DFT results

tungsten mononitride (space group P6₃mc), +1.5% biaxial strain in the (0001) plane
functional: PET-OMAD-S (machine-learned potential)
energy relative to the unstrained structure: 5.114 meV atom⁻¹
avg. in-plane stress (+ = tension): 4.564 GPa

HfSTe, sheet, +1% biaxial strain in its plane
functional: HSE
remark: doubtful
electron affinity χ: 4.50 eV

NiSc (space group Pm-3m), +1.5% biaxial strain in the (001) plane
functional: GGA-PBEsol
remark: doubtful: the k-mesh, or the interpolation on it, may be too coarse
average DOS within approximately ±0.2 eV of the Fermi level: 0.658 states/eV per atom

Re₂S₃Te (space group Imm2)
functional: PET-MAD-S 1.6 (machine-learned potential)
remark: doubtful: it includes the strain energy of another functional's geometry
E_f: -0.19 eV per atom

Ga₂NAs (space group P3m1), +1.5% shear strain between [11-20] and [1-100]
functional: GGA-PBE
calculated band gap E_g: 0.00 eV

TaRuSi (space group Ima2), +1% biaxial strain in the (001) plane
functional: LAK
average DOS within approximately ±0.4 eV of the Fermi level: 0.629 states/eV per atom

TiMo₂S₆, sheet
functional: GFN1-xTB (tight binding)
average DOS within approximately ±0.2 eV of the Fermi level: 0.399 states/eV per atom

lithium manganese(III) oxide (space group Fddd)
functional: GGA-PBEsol
orientationally averaged effective hole mass (harmonic average): 2.235 m₀
maximum local spin moment: 3.427 Bohr magnetons
lab value: LiMnO2 (Pmmn): ordered moment 3.69 μB (for Mn, 11 K, neutron powder diffraction)